* In2NAs(11-20) surface (P3m1), t_film = 7.7 Å: PBEsol conduction band minimum below the vacuum level 4.56 eV
* ordered Sn0.5Ge0.5(10-10) surface (P63mc), slab thickness 7.4 Å, H-passivated: r2SCAN conduction band minimum below the vacuum level 3.55 eV
* In3P2As(100) surface (Imm2), t_film = 8.4 Å: PBE0 conduction band minimum below the vacuum level 3.39 eV
* HfSSe (P3m1), 2D sheet, thickness of 3 layers: r2SCAN+rVV10 (remark: doubtful) conduction band minimum below the vacuum level 5.13 eV
* AlGa5Se6, neutral Ga monovacancy (V(Ga)) (site 3 of 3) in a sheet, cell size N_atoms = 36: HSE06@PBE conduction band minimum below the vacuum level 5.76 eV
* tetradymite-type Sb2SeTe2, 2D sheet, thickness of 3 layers: PBE+D3(BJ) conduction band minimum below the vacuum level 4.39 eV
* Ge2N2O(010) surface (Cmc21), t_film = 5.8 Å: HSE06@PBE conduction band minimum below the vacuum level 4.41 eV
* ordered ScTa0.5Nb0.5O4(010) surface (Cmmm), t_film = 3.5 Å: PBE conduction band minimum below the vacuum level 4.23 eV
* orthorhombic GeS (Pnma), sheet, 4 layers: rev-vdW-DF2 conduction band minimum below the vacuum level 3.82 eV [experiment: GeS (Pnma): electron affinity 4.11 eV (photoemission ionisation energy minus band gap)]
* Al4SiO8 (C2/m), (001) surface, 14.8 Å film: PBEsol conduction band minimum below the vacuum level 3.95 eV
* SnPS3 (R-3), 2D sheet, thickness of 2 layers: rev-vdW-DF2 conduction band minimum below the vacuum level 4.30 eV
* MoSTe, Se-for-S substitution (Se(S)) in a sheet, 1 of 12 replaced: PBE (remark: doubtful) conduction band minimum below the vacuum level 3.40 eV
* MgZn3O4 (Cm), (010) surface, 6.5 Å film: PBEsol conduction band minimum below the vacuum level 4.14 eV
* SnO (Pmn21), sheet, 1 layer: HSE06@PBE conduction band minimum below the vacuum level 2.71 eV [experiment: SnO (P4/nmm): electron affinity 3.8 eV (printed film about 4 nm thick, UPS)]
* BiSbI6 (R3), 2D sheet, 1-layer-thick film: PBE+D3(BJ) conduction band minimum below the vacuum level 3.90 eV
* ilmenite NaSbO3(11-20) surface, t_film = 10.7 Å: PBEsol conduction band minimum below the vacuum level 4.94 eV